First-principles data

VIn3O6 (space group R3), spins alternating (0001) planes by PBEsol → largest single-site spin moment (m$_{max}$) 1.693 Bohr magnetons, ΔE with respect to the FM-initialized state 12.02 meV per V atom
ludlockite PbFe$_{4}$As$_{10}$O$_{22}$, +0.5% isotropic strain within the (001) plane by r2SCAN (remark: not the ground state) → largest single-site spin moment (m$_{max}$) 4.084 Bohr magnetons
MnIr$_{3}$Al$_{2}$ (space group P$\bar{3}$m1, trigonal), up-down-up-down spin configuration by N12 → largest single-site spin moment (m$_{max}$) 3.387 Bohr magnetons, energy relative to the solution from a ferromagnetic initial guess 72.97 meV per Mn atom
LaFeSe$_{3}$ (space group Pnma, orthorhombic), spins antiparallel between neighbouring (010) planes by HSE06 → largest single-site spin moment (m$_{max}$) 3.847 Bohr magnetons
CsTiSe$_{2}$ (space group C2/c, monoclinic), -1% isotropic strain within the (100) plane by PBEsol → largest single-site spin moment (m$_{max}$) 0.814 Bohr magnetons, energy relative to the unstrained structure 0.910 meV atom⁻¹, mean in-plane stress σ$_{∥}$ (positive = tensile) -0.372 GPa
Mn2GeSe4 (space group I-42m) by LDA → largest single-site spin moment (m$_{max}$) 3.484 Bohr magnetons
MnSe (space group P6$_{3}$/mmc, hexagonal) by PBEsol → largest single-site spin moment (m$_{max}$) 3.731 Bohr magnetons
C$_{8}$H$_{28}$F$_{6}$N$_{2}$O$_{4}$V$_{2}$ (space group P$\bar{1}$, triclinic), at 1 GPa by r2SCAN+D3(BJ)+SOC → largest single-site spin moment (m$_{max}$) 1.031 Bohr magnetons, magnitude of the largest atomic orbital magnetic moment 0.012 Bohr magnetons
CoCu$_{3}$ (space group Pm$\bar{3}$m, cubic), noncollinear tetrahedral spin configuration by LDA → largest single-site spin moment (m$_{max}$) 1.041 Bohr magnetons, relative energy vs. the run started with all spins parallel 31.13 meV per Co atom
C$_{12}$H$_{24}$MnN$_{6}$O$_{2}$S$_{4}$ (space group P2$_{1}$/c, monoclinic), at 2 GPa by optB88-vdW+U → largest single-site spin moment (m$_{max}$) 4.569 Bohr magnetons
Co$_{4}$NiVS$_{8}$ (space group R3m, rhombohedral) by r2SCAN+rVV10 → largest single-site spin moment (m$_{max}$) 2.125 Bohr magnetons
NiO (space group R-3m), +1.5% uniaxial strain along [1-100], other dimensions held by TM → largest single-site spin moment (m$_{max}$) 1.468 Bohr magnetons [measured: unstrained NiO (rhombohedral, R-3m): ordered moment 2 μB (for Ni, neutron diffraction)]
bixbyite Mn$_{2}$O$_{3}$ (space group Ia$\bar{3}$, cubic) by LAK → largest single-site spin moment (m$_{max}$) 3.871 Bohr magnetons [measured: Mn2O3 (Pbca): ordered moment 4.2 μB (for Mn, 2 K, neutron powder diffraction)]
KCdCrBr$_{6}$ (space group P312, trigonal) by r2SCAN+SOC → largest single-site spin moment (m$_{max}$) 3.010 Bohr magnetons, magnitude of the largest atomic orbital magnetic moment 0.013 Bohr magnetons
LaMn$_{2}$SiN (space group Cmcm, orthorhombic), under uniaxial strain of -1.5% in the [100] direction by HSE06 → largest single-site spin moment (m$_{max}$) 3.903 Bohr magnetons
LiY$_{2}$RuO$_{6}$ (space group P2$_{1}$/c, monoclinic) by optB88-vdW → largest single-site spin moment (m$_{max}$) 1.812 Bohr magnetons